Simulation summary

| crystal | symmetry | system | theory | remark | result | measured |
|---|---|---|---|---|---|---|
| Hf2Zr2GeO10 | R-3m | - | AM05 | doubtful: it includes the strain energy of another functional's geometry | enthalpy of formation -3.0 eV atom⁻¹ | - |
| In3GaTe4 | P3m1 | -1% biaxial strain in the (0001) plane | PBE+D3(BJ) | doubtful: the gap is so narrow that the bands may be inverted | me* 0.06 m_0 | - |
| Cd3BiO8 | R-3m | - | MACE-MPA-0 (machine-learned potential) | - | mean atomic volume 19 Å^3/atom | - |
| spinel tricobalt tetrasulfide | - | +0.75% biaxial strain in the (001) plane | PBEsol | - | mean atomic volume 14 Å^3/atom | unstrained Co3S4 (Fd-3m): volume = 14.84 Å³/atom (diffraction) |
| HfNbCN | R3m | - | PBE | - | density of states within about 0.2 eV of the Fermi energy 0.329 states/eV per atom; ⟨vF⟩ 6.727 10⁵ m/s | - |
| SmSbTe | P4/nmm | +0.75% shear strain between [110] and [001] | PBEsol | - | mean distance to the closest neighbouring atom 3.104 angstrom; minimum first-shell distance around Te 3.134 angstrom; largest Te–ligand distance in the first coordination shell 3.241 angstrom | - |
| Al5P2As3 | R3m | -1% biaxial strain in the (0001) plane | PET-OMat-S (machine-learned potential) | - | mean atomic volume 22 Å^3/atom | - |
| HfTi2MoSi4 | Pmmm | - | r2SCAN | - | density of states within about 0.2 eV of the Fermi energy 0.523 states/eV per atom | - |
| MnSiN2 | Pna21 | no spin | PBEsol | - | theoretical band-gap energy 0.0 eV | MnSiN2 (Pna21): band gap = 3.5 eV (powder, diffuse reflectance) |
| MoHfO4 | Cmmm | at 8 GPa | PW91 | - | density of states within about 0.2 eV of the Fermi energy 0.286 states/eV per atom; spin polarisation near the Fermi level 99.89 %; maximum atom-resolved spin moment 1.676 μB | - |
| Cd2SeTe | P3m1 | -1.5% biaxial strain in the (11-20) plane | PET-MAD-S 1.6 (machine-learned potential) | without LO-TO splitting | highest optical phonon frequency at Γ 174 1/cm | - |
| anhydrite (calcium sulfate) | - | +1.6% uniaxial strain along [100], other dimensions held | LDA | - | me* 0.53 m_0 | - |
| Li7Ag2N3 | R-3m | +3.6% shear strain between [1-100] and [0001] | PBE | - | mean distance to the closest neighbouring atom 2.058 angstrom; minimum first-shell distance around Ag 2.098 angstrom; largest Ag–ligand distance in the first coordination shell 2.102 angstrom | - |
| 4H-germanium | - | -3% biaxial strain in the (10-10) plane | GFN1-xTB (tight binding) | - | strain energy Es 16.82 meV/atom; ⟨σ∥⟩ (tension positive) -3.552 GPa | - |
| Li3Mg3Ag2 | Amm2 | -1% biaxial strain in the (001) plane | PBEsol | - | mean atomic volume 18 Å^3/atom | - |
| InGaNAs | P3m1 | - | TPSS | - | density of states within about 0.2 eV of the Fermi energy 0.369 states/eV per atom | - |